Calculated properties

1. L10 HgPd, +1.5% biaxial strain in the (001) plane: PET-OMat-S (machine-learned potential) (remark: without LO-TO splitting) highest-frequency Γ mode without LO–TO splitting 145 cm⁻¹
2. trigonal ordered Si<sub>1.5</sub>Sn<sub>0.5</sub>C (space group P3m1), at 2 GPa: LAK density of states within about 0.2 eV of the Fermi energy 0.246 states/eV per atom
3. zinc-blende GaP (space group F-43m), +1% uniaxial strain along [110]: PET-OMat-S (machine-learned potential) E(ε) − E(0) 0.764 meV atom⁻¹, uniaxial stress σ (positive in tension) 1.197 GPa
4. α-gallium: DFT (r2SCAN) average volume per atom 19.4 Å^3/atom [measured: volume = 19.47 Å³/atom (diffraction)]
5. hexagonal boron nitride, +1.5% biaxial strain in the (0001) plane, other dimensions held: LDA (VWN) calculated band gap E<sub>g</sub> 3.23 eV [measured: unstrained BN (hexagonal, P63/mmc): band gap = 5.97 eV (single crystal)]
6. YSc6GaN8 (space group Pmm2): MACE-MPA-0 (machine-learned potential) (remark: without LO-TO splitting) highest-frequency Γ mode without LO–TO splitting 615 cm⁻¹
7. ScCl3, sheet: DFT (PBEsol) average two-dimensional elastic modulus E<sub>2D</sub> 18.92 N/m
8. wurtzite Si<sub>0.5</sub>Ge<sub>0.5</sub>: PBE0 calculated minimum direct energy gap 1.780 eV
9. trigonal Rb<sub>3</sub>As<sub>5</sub>O<sub>9</sub> (space group P31m): DFT (PBEsol) mass density 3.663 g/cc, mean nearest-neighbour (NN) spacing 1.947 Å, a-axis lattice constant 8.339 Å, c-axis lattice parameter 5.834 Å, mean bond length between the Rb site and its 7 nearest neighbours 3.083 Å
10. WTaCN (space group Pm), +1.5% biaxial strain in the (001) plane: DFT (r2SCAN) density of states within about 0.4 eV of the Fermi energy 0.286 states/eV per atom, E(ε) − E(0) 11.18 meV atom⁻¹, ⟨σ<sub>∥</sub>⟩ (tension positive) 10.80 GPa
11. rhombohedral ZrHfAl<sub>4</sub>C<sub>5</sub> (space group R3m), +1.6% biaxial strain in the (0001) plane: DFT (PBE) a-axis lattice constant 3.394 Å, c-axis lattice parameter 40.78 Å, mass density 5.358 g/cc, mean nearest-neighbour (NN) spacing 2.106 Å, d<sub>min</sub>(Al–first shell) 1.947 Å, longest Al–neighbour distance in the first coordination sphere 2.173 Å
12. orthorhombic tridymite (SiO2) (space group C2221), +1% uniaxial strain along [010]: DFT (PBE) E(ε) − E(0) 0.217 meV atom⁻¹, uniaxial stress σ (positive in tension) 0.749 GPa
13. tetragonal SnPbH<sub>4</sub> (space group P4/nmm): r2SCAN+rVV10 formation energy per atom 0.41 eV per atom
14. Li7NbO6 (space group R3): DFT (PBEsol) a-axis lattice constant 5.527 Å, c-axis lattice parameter 14.53 Å, mass density 3.078 g/cc, mean nearest-neighbour (NN) spacing 1.921 Å, d<sub>min</sub>(O–first shell) 1.863 Å, longest O–neighbour distance in the first coordination sphere 2.072 Å
15. WMoTe4, sheet: HSE06@PBE conduction band minimum below the vacuum level 3.35 eV
16. FeCo3 (space group P4/mmm): DFT (PBEsol) mass density 9.120 g/cc, mean nearest-neighbour (NN) spacing 2.440 Å, a-axis lattice constant 2.458 Å, c-axis lattice parameter 7.014 Å, shortest distance between cobalt and a neighbouring atom 2.435 Å
17. tetragonal PdFeHfSi<sub>2</sub> (space group I-4m2): PET-OMat-S (machine-learned potential) (remark: without LO-TO splitting) highest-frequency Γ mode without LO–TO splitting 520 cm⁻¹
18. In2GaPAs2 (space group Imm2), +1.5% biaxial strain in the (100) plane, other dimensions held: MACE-MPA-0 (machine-learned potential) (remark: without LO-TO splitting) highest-frequency Γ mode without LO–TO splitting 297 cm⁻¹
19. monoclinic ordered Ge<sub>0.75</sub>Si<sub>0.25</sub>O<sub>2</sub> (space group P2/m), -1% biaxial strain in the (100) plane: DFT (r2SCAN) longest Si–neighbour distance in the first coordination sphere 1.804 Å, lattice strain Δd/d<sub>0</sub> of the (100) planes 1.032 %
20. monoclinic Ti<sub>3</sub>ZrSi<sub>3</sub>Ge (space group Pm): optB86b-vdW (remark: doubtful: it includes the strain energy of another functional's geometry) formation energy per atom -0.75 eV per atom
21. Zr3TiS8, sheet: DFT (PBE) conduction band minimum below the vacuum level 5.59 eV
22. orthorhombic AlCuTi<sub>2</sub> (space group Pmmm), +1.5% shear strain between [001] and [100]: PW91 density of states within about 0.2 eV of the Fermi energy 1.013 states/eV per atom
23. rock salt strontium telluride (space group Fm-3m), +1.6% biaxial strain in the (001) plane: DFT (PBE) hole effective mass m<sub>h</sub>* harmonically averaged over directions 0.353 m_0, E(ε) − E(0) 5.533 meV atom⁻¹, ⟨σ<sub>∥</sub>⟩ (tension positive) 1.309 GPa
24. trigonal MoWTaS<sub>6</sub> (space group P3m1), -0.75% biaxial strain in the (0001) plane: r2SCAN+D3(BJ) density of states within about 0.2 eV of the Fermi energy 0.251 states/eV per atom, E(ε) − E(0) 1.895 meV atom⁻¹, ⟨σ<sub>∥</sub>⟩ (tension positive) -2.262 GPa
25. hexagonal Co<sub>6</sub>HfGe<sub>3</sub>Si<sub>3</sub> (space group P-6m2), at 6 GPa: SevenNet-0 (machine-learned potential) average volume per atom 12.4 Å^3/atom
26. cubic BiCuK<sub>2</sub>Br<sub>6</sub> (space group Fm-3m), at 2 GPa: GLLB-SC conduction-band effective mass 0.28 m_0
27. cubic NiFe<sub>7</sub> (space group Im-3m), -0.8% biaxial strain in the (111) plane: DFT (PBE) a-axis lattice constant 5.697 Å, mass density 8.076 g/cc, mean nearest-neighbour (NN) spacing 2.460 Å, d<sub>min</sub>(Fe–first shell) 2.460 Å, longest Fe–neighbour distance in the first coordination sphere 2.488 Å, lattice strain Δd/d<sub>0</sub> of the (111) planes 0.452 %
28. monoclinic Cd<sub>4</sub>SSe<sub>2</sub>Te (space group Pm): HSE06@PBE calculated minimum direct energy gap 0.953 eV
29. trigonal calcium nitride hydride (Ca<sub>2</sub>NH) (space group P-3m1): PW91 calculated minimum direct energy gap 1.931 eV
30. B5N3As2 (space group R3m): DFT (PBEsol) formation energy per atom -0.14 eV per atom
31. orthorhombic W<sub>2</sub>MoO<sub>9</sub> (space group Cmmm), +3% uniaxial strain along [001]: PBE0 calculated minimum direct energy gap 2.754 eV
32. LiKTa2O6 (space group R3): DFT (PBE) average volume per atom 12.9 Å^3/atom